Computed values

Crystal & Symmetry & System & Theory & Result & experiment \\
\hline
triclinic LaNiO$_2$(O$_2$) & P-1, no. 2 & - & DFT (r2SCAN) & volume 12.8 Å³ per atom & - \\
KMgP & P63/mmc & - & DFT (r2SCAN) & formation energy -0.66 eV per atom & - \\
Ca3BN3 & P4/mmm & temperature: 300 & PET-MAD, anharmonic (SCPH), static frequency at 300 K, on a structure that the potential relaxed and DFT didn't & static frequency of the lowest optical mode at Γ at 300 K by SCPH in a learned potential 115 cm⁻¹ & - \\
monoclinic SrLaMgTaO$_6$ & Pc, no. 7 & - & DFT (r2SCAN) & density 6.90 g/cm³; energy above competing phases -10 meV/atom; cohesive energy 6.65 eV/atom & - \\
LiNiPO4 & Cmcm & - & r2SCAN+U & formation energy -2.26 eV per atom & - \\
tetragonal IrO$_2$ & P4$_2$/mnm, no. 136 & - & DFT (r2SCAN) & density 11.70 g/cm³; energy above competing phases -246 meV/atom; cohesive energy 5.22 eV/atom; states at Fermi level 0.47 per eV per atom & density = 11.66 g/cm³ (tetragonal), cohesive energy = 4.6736 eV per atom (tetragonal, 0 K) \\
tetragonal Ba$_2$OTe & P4/nmm, no. 129 & - & DFT (r2SCAN) & theoretical band gap 0.86 eV & band gap = 2.93 eV (single crystal, optical absorption edge) \\
orthorhombic As$_2$O$_5$ & - & - & DFT (r2SCAN) & shear modulus 44 GPa; Young's modulus 114 GPa & - \\
cubic CuZnCr$_4$Se$_8$ & F-43m, no. 216 & - & PBEsol+DMFT at 600 K with a fixed double counting, paramagnetic & paramagnet's gap by DMFT 0.0 eV; largest instantaneous local moment along one axis by DMFT 3.43 μB; lasting local moment by DMFT 3.21 μB & - \\
SrCo4B4 & P42/n & - & DFT (r2SCAN) & formation energy -0.25 eV per atom & - \\
cubic Mn$_{17}$Fe$_{12}$ & I-43m, no. 217 & - & DFT (r2SCAN) & shear modulus 63 GPa; Young's modulus 155 GPa & - \\
hexagonal Mg$_2$RuGa$_3$ & P6$_3$/mmc, no. 194 & - & DFT (r2SCAN) & bulk modulus 98 GPa & - \\
orthorhombic RbCu$_2$S$_3$ & Cmcm, no. 63 & - & DFT (r2SCAN) & bulk modulus 33 GPa & - \\
orthorhombic Cs$_2$PaSe$_3$ & Cmcm, no. 63 & - & DFT (r2SCAN) & density 4.80 g/cm³; energy above competing phases 43 meV/atom; cohesive energy 4.13 eV/atom & - \\
anticotunnite Li$_2$O & - & - & DFT (r2SCAN) & bulk modulus 81 GPa & bulk modulus = 188 GPa (anti-cottunite) \\
Ho2GeCl2 & P-3m1 & - & r2SCAN+rVV10 & density 6.14 g/cm³; energy above competing phases -30 meV/atom & - \\